Calculated properties

In experiments on unstrained MoN (P63mc), the volume is 10.01 Å³/atom (diffraction). Calculations on WC-type molybdenum mononitride (+1.5% isotropic strain within the (0001) plane) with PET-OMat-S (machine-learned potential) yield an average volume per atom of 10 Å³ per atom.
Calculations on CSi2O6 (space group C2) with SevenNet-l3i5 (machine-learned potential) yield an average volume per atom of 11 Å³ per atom.
Calculations on MoSn2S3Se3 (space group #156) (P = 0.5 GPa) with rev-vdW-DF2 yield an average volume per atom of 22 Å³ per atom.
Calculations on BaCaRuO4 (space group #107) (-3% isotropic strain within the (001) plane) with DFT (PBEsol) yield an average volume per atom of 13 Å³ per atom.